{"formula": "PbS", "sg": "F-43m", "xc": "DFT (PBEsol)", "V/N [Å³/atom]": 34.9, "experimental value": "PbS (Fm-3m): volume 26.06 Å³/atom (250 K, diffraction)"}
{"formula": "CdZnS2", "sg": "P63mc", "xc": "DFT (PBEsol)", "remark": "doubtful: it includes the strain energy of another functional's geometry", "ΔEf [eV/atom]": -0.69}
{"formula": "NbS2", "case": "sheet", "xc": "DFT (PBE)", "work function [eV]": 6.07}
{"formula": "orthorhombic ordered Zr₀.₅Ti₀.₅Si₂", "sg": "F222", "case": "uniaxially strained by -1.2% along [100]", "xc": "DFT (PBEsol)", "DOS within ~0.2 eV of EF [states/eV per atom]": 0.358}